At the PET-OMat-S+D3(BJ) (machine-learned potential) level, ordered AlSb0.25As0.75 (P-43m) shows an average volume per atom of 24.3 A^3/atom. According to LDA, NaIrTe2 (P63/mmc) (+1.5% biaxial strain in the (0001) plane) has an average volume per atom of 25.3 A^3/atom. According to rev-vdW-DF2, InSBr (P3m1) has an average volume per atom of 26.3 A^3/atom. According to MACE-MPA-0+D3(BJ) (machine-learned potential), ordered In0.4Ga0.4Al0.2As0.4Sb0.6 (Cm) has an average volume per atom of 28.4 A^3/atom. At the PET-MAD-S 1.6 (machine-learned potential) level, Y2LuRu2In (I4/mmm) shows an average volume per atom of 21.2 A^3/atom. At the PBEsol level, orthorhombic Cu2GeSe3 (+0.5% isotropic strain within the (001) plane) shows an average volume per atom of 21.2 A^3/atom. When unstrained Cu2GeSe3 (Cc) is measured, the volume is 21.48 Å³/atom (293 K, diffraction). According to r2SCAN+SOC, Hf2Zr4TiVN4 (Imm2) has an average volume per atom of 14.7 A^3/atom. At the PET-OMAD-S (machine-learned potential) level, InAl3Bi4 (Cm) shows an average volume per atom of 33.4 A^3/atom.